Within WC, CuAu-type CuInS₂ is found to have an elastic stiffness c44 of 34.95 GPa, a Poisson's ratio (Voigt–Reuss–Hill average) of 0.349, a longitudinal acoustic velocity (polycrystalline average) of 4.799 km s⁻¹, a transverse sound velocity vt of the polycrystalline aggregate of 2.310 km s⁻¹ and an elastic-constant Debye temperature TD of 280.9 K. Experimentally, CuInS2 (I-42d) has a Debye temperature of 264 K (bulk).
MnRh₅Cu₂ [I4/mmm, no. 139] was studied in GGA-PBEsol, where its volume equals 12.8 A^3/atom.
Within HSE, LaNbP₂ [R3̄m, no. 166] (on the lattice of LaHfP2) is found to have a calculated band gap Eg of 0.00 eV.
Within r²SCAN, ZrV₃O₆ [R3̄, no. 148] (on the lattice of ZrNb3O6) (remark: doubtful: the cells may be in different spin or electronic states, so their differences needn't come from the stated change) is found to have a calculated band gap Eg of 0.51 eV.
PbMn₂Cl₆ [P3̄1m, no. 162] (+1% uniaxial strain along [0001]) was studied in PBEsol+DMFT, where its largest local d moment surviving at long times in the paramagnet equals 4.850 μB and its maximum equal-time d-shell moment equals 4.864 μB.
CuAg₅Sn₂ [Pm, no. 6] was studied in LDA, where its calculated band gap Eg equals 0.00 eV.
PtAl₅ [P3̄m1, no. 164] (on the lattice of NiAl5) was studied in MACE-MPA-0 (machine-learned potential), where its incompressibility equals 138 GPa.
gamma TiAl was studied in r²SCAN, where its minimum optical phonon frequency ω_min at the Γ point (imaginary modes negative) equals 279.6 cm-1.
ordered Sn₀.₂₅Ge₀.₇₅O₂ [C2/m, no. 12] (-2% uniaxial strain along [100]) was studied in rigid-ion Morse (force field), where its strain energy Es equals 3.638 meV per atom and its σ (uniaxial, tension positive) equals -5.795 GPa.
Ca₃Al₃Sn₂NbO₁₄ [P321, no. 150] was studied in r²SCAN, where its formation energy equals -2.83 eV/atom.
Within PBEsol+SOC, Ru₂CoAl₂ [I4/mmm, no. 139] is found to have a DOS within ~0.2 eV of EF of 0.839 states/eV per atom, a largest atomic spin magnetic moment of 1.891 μB and a largest magnitude of the atomic orbital moment μL of 0.100 μB.
TaTi2S2Se4 [Cm] (-0.5% biaxial strain in the (001) plane) was studied in r2SCAN+D3(BJ), where its unit-cell edge length a equals 5.994 angstrom, its b equals 10.38 angstrom, its cell length c equals 6.057 angstrom, its ρ_calc equals 5.789 g cm⁻³, its ⟨dNN⟩ equals 2.480 angstrom and its shortest center-to-vertex distance in the Ta coordination polyhedron equals 2.428 angstrom.
Within r2SCAN+rVV10, CH₄Bi₂O [P4̄2₁m, no. 113] (at 3 GPa) is found to have a DOS within ~0.4 eV of EF of 0.171 states/eV per atom.
InAl₂B₂As₅ [R3m, no. 160] was studied in PET-OMat-S (machine-learned potential), where its formation energy equals 0.03 eV/atom.
Within HSE, PtTi2Se2Te4 [P-6m2] is found to have a calculated band gap Eg of 0.00 eV.
Within r²SCAN, AgTaO₃ [C2/m, no. 12] (at 3 GPa) (remark: doubtful) is found to have an orientationally averaged effective hole mass (harmonic average) of 1.349 mₑ.
Ba₃BiAs₄ [Immm, no. 71] (+2.25% uniaxial strain along [001], other dimensions held) was studied in r²SCAN (remark: doubtful), where its DOS within ~0.2 eV of EF equals 0.315 states/eV per atom.
Nb8Mn [I4/mmm] was studied in GGA-PBEsol, where its DOS within ~0.2 eV of EF equals 1.147 states/eV per atom.
ordered CdS₀.₈Se₀.₂ [I4/m, no. 87] (+2% uniaxial strain along [001], other dimensions held) was studied in HSE03, where its photon energy at which the absorption coefficient reaches 10 μm⁻¹ equals 2.917 eV, its reflectance at 589 nm equals 26.42 %, its RI at 589 nm equals 3.115, its optical constant k at λ = 589 nm equals 0.011, its RI at 193 nm equals 1.593 and its optical constant k at λ = 193 nm equals 1.930.
Within HSE06+D3(BJ), NbMo₃Se₅Te₃ [P3m1, no. 156] is found to have a calculated band gap Eg of 0.00 eV.
Within r2SCANh, In2Al2STe3 [P3m1] (+2% biaxial strain in the (0001) plane, other dimensions held) is found to have a calculated Eg^dir of 1.142 eV.
Within GGA-PBEsol, A15 Cr₃Pt [Pm3̄n, no. 223] (+0.75% biaxial strain in the (111) plane) is found to have a volume of 12.3 A^3/atom. Experimentally, unstrained Cr3Pt (Pm-3n) has a volume of 13.08 Å³/atom (diffraction).
ordered Ba₀.₅Sr₀.₅Zn [R3m, no. 160] was studied in HSE, where its formation energy equals -0.17 eV/atom.
Within SevenNet-0 (machine-learned potential), V₆WPd [I4/mmm, no. 139] is found to have a minimum optical phonon frequency ω_min at the Γ point (imaginary modes negative) of 38.32 cm-1.
Within r2SCAN+D3(BJ), C34H42N6NiS4 [P-1] (at 3 GPa) is found to have a volume of 8.4 A^3/atom. In experiments on C34H42N6NiS4 (P-1) at ambient pressure, the volume is 10.96 Å³/atom (296 K, diffraction).
Within HISS, MnPt₃Ni₁₂ [P4/mmm, no. 123] (remark: doubtful: the run may have ended in a false, metastable or unconverged electronic or spin state) is found to have a DOS within ~0.4 eV of EF of 0.264 states/eV per atom, a degree of spin polarisation around EF of -17.66 % and a largest atomic spin magnetic moment of 4.084 μB.
Within GGA-PBEsol, ordered Sn₀.₇₅Ge₀.₂₅S [R3m, no. 160] is found to have an elastic stiffness c44 of 35.94 GPa, a Poisson's ratio (Voigt–Reuss–Hill average) of 0.325, a longitudinal acoustic velocity (polycrystalline average) of 3.787 km s⁻¹, a transverse sound velocity vt of the polycrystalline aggregate of 1.929 km s⁻¹ and an elastic-constant Debye temperature TD of 225.4 K.
Within GGA-PBEsol, Mo4CrMn3 [P4/mmm] (remark: doubtful) is found to have a volume of 13.1 A^3/atom.
NaUO₃ [Pm3̄m, no. 221] was studied in HSE, where its magnetic moment equals 0.20 μ_B/atom.
SrGaSiH [P3m1, no. 156] (+1.2% biaxial strain in the (10-10) plane) was studied in rev-vdW-DF2 (remark: doubtful), where its orientationally averaged effective hole mass (harmonic average) equals 0.665 mₑ.
rock-salt ZrS [Fm3̄m, no. 225] was studied in PET-OMat-S (machine-learned potential), where its volume equals 17.9 A^3/atom. Measurements on ZrS (P4/nmm) find a volume of 19.88 Å³/atom (diffraction).
Within WC, MgPd₂Ga [Fm3̄m, no. 225] is found to have a volume of 14.9 A^3/atom.